[AM05] Zr3GeO8 in I-42m, #121, neutral interstitial Li atom, 24 atoms per supercell (remark: doubtful: the moment doesn't fit the electron count, so bands are partly filled on this k-mesh): calculated widest gap near the Fermi level = 3.822 eV, calculated gap between filled and empty levels = 0.000 eV
[DD-RSH-CAM] Be2SSe in I-42d, Sb substituting for S, 1 in 8 (remark: doubtful: differences from other cells or methods may come from unequal k-meshes, smearings or other settings): calculated widest gap near the Fermi level = 1.277 eV, net spin moment of the cell = 1 μB, largest spin moment on one atom = 0.461 μB
[HSE] Cd6HgSeTe6 in R3m, #160, neutral Te monovacancy (site 1 of 6), 42 atoms per supercell: calculated widest gap near the Fermi level = 0.885 eV, calculated gap between filled and empty levels = 0.885 eV
[GGA-PBEsol] wurtzite ZnTe in P63mc, Sc substituting for Zn, 1 in 18 (remark: doubtful: the moment doesn't fit the electron count, so bands are partly filled on this k-mesh): calculated widest gap near the Fermi level = 1.342 eV, calculated gap between filled and empty levels = 0.000 eV [lab value: ZnTe (P63mc): band gap 2.3 eV (nanostructure, micro-photoluminescence of single nanowires at room temperature)]
[r2SCAN+rVV10] CrAlF6 in P-31c, #163, In dopant on an Al site, 1/6 substitution: calculated widest gap near the Fermi level = 3.323 eV, calculated gap between filled and empty levels = 3.323 eV
[r²SCAN] FeSi2 (iron disilicide) in Cmce, #64: calculated widest gap near the Fermi level = 0.948 eV, calculated gap between filled and empty levels = 0.948 eV [lab value: band gap 0.81 eV (beta (orthorhombic), single crystal, 70 K, optical transmission)]
[r²SCAN] Cd7S6Se in R3m, #160, neutral S monovacancy (site 4 of 6), 42 atoms per supercell: calculated widest gap near the Fermi level = 1.358 eV, calculated gap between filled and empty levels = 1.358 eV
[mBJ] Ca2ZnN2 in I4/mmm, #139: calculated widest gap near the Fermi level = 1.650 eV, calculated gap between filled and empty levels = 1.650 eV [lab value: optical gap 1.6 eV (roughly, an indirect gap, at 300 K, by diffuse reflectance, on a polycrystal)]